{"formula": "ZnSn3O4", "sg": "C2/m, no. 12", "xc": "rev-vdW-DF2", "theoretical electronic band gap [eV]": 0.65}
{"formula": "GeSi2N4", "sg": "Pm, no. 6", "case": "biaxially strained by -1% in the (100) plane", "xc": "PET-OMat-S (machine-learned potential)", "cell volume per atom [Å3/atom]": 11.1}
{"formula": "Pt4Ge3Si3", "sg": "Pm, no. 6", "case": "shear strain of +6.75% between the [100] and [001] directions", "xc": "PBEsol", "theoretical electronic band gap [eV]": 0.00}
{"formula": "AuCo3", "sg": "Pm-3m, no. 221", "xc": "PBEsol", "cell volume per atom [Å3/atom]": 12.1}
{"formula": "ZnIr2B2", "sg": "I4/mmm, no. 139", "case": "biaxially strained by -1.2% in the (001) plane", "xc": "PBE", "strain component in the direction normal to (001) [%]": 1.317}
{"formula": "Al2GaAs3", "sg": "Cmcm, no. 63", "case": "at 8 gigapascals", "xc": "r²SCAN+rVV10", "density of states within about 0.4 eV of the Fermi energy [states/eV per atom]": 0.347}
{"formula": "Y2GaInN4", "sg": "P-42m, no. 111", "xc": "PBE", "cell volume per atom [Å3/atom]": 16.0}
{"formula": "SbNbS4", "sg": "P-6m2, no. 187", "xc": "LDA", "remark": "without LO-TO splitting", "highest-frequency Γ mode without LO–TO splitting [cm⁻¹]": 372}
{"formula": "WSe2", "case": "atomically thin sheet", "xc": "PBE", "remark": "without LO-TO splitting", "highest-frequency Γ mode without LO–TO splitting [cm⁻¹]": 299}
{"formula": "Ir2TiZn", "sg": "Fm-3m, no. 225", "case": "biaxially strained by -1.6% in the (111) plane", "xc": "PBE", "remark": "doubtful", "density of states within about 0.2 eV of the Fermi energy [states/eV per atom]": 0.100}
{"formula": "wurtzite AlN", "sg": "P63mc", "case": "+2% uniaxial strain along [0001]", "xc": "BLYP", "cell volume per atom [Å3/atom]": 11.0, "experiment": "unstrained AlN (P63mc): volume 10.43 Å³/atom (diffraction)"}
{"formula": "Nd2FeScO6", "sg": "P4/mmm", "case": "on the lattice of La2FeScO6", "xc": "PBEsol", "avg. NN distance rNN [Å]": 2.075, "avg. NN distance at the Nd site (12 neighbors) [Å]": 2.770}
{"formula": "ScPb2SbO6", "sg": "Fm-3m", "case": "+1.5% biaxial strain in the (001) plane", "xc": "SevenNet-l3i5 (machine-learned potential)", "cell volume per atom [Å3/atom]": 14.0}
{"formula": "RuGa2", "sg": "P4/mmm, no. 123", "xc": "rSCAN", "remark": "doubtful: it includes the strain energy of another functional's geometry", "ΔEf [eV per atom]": -0.35, "experiment": "RuGa2 (Fddd): formation enthalpy -123 kJ/mol (powder, high-temperature direct synthesis calorimetry)"}
{"formula": "beta-GaInO3", "xc": "PBE", "ΔEf [eV per atom]": -1.61}
{"formula": "CoNi3Si4", "sg": "Pm", "case": "+1.5% biaxial strain in the (010) plane", "xc": "PBEsol", "lattice parameter a [Å]": 5.236, "length of lattice vector b [Å]": 3.137, "length of lattice vector c [Å]": 5.723, "crystal density [g/cc]": 6.137, "avg. NN distance rNN [Å]": 2.263, "shortest Co–neighbor distance in the first coordination shell [Å]": 2.250}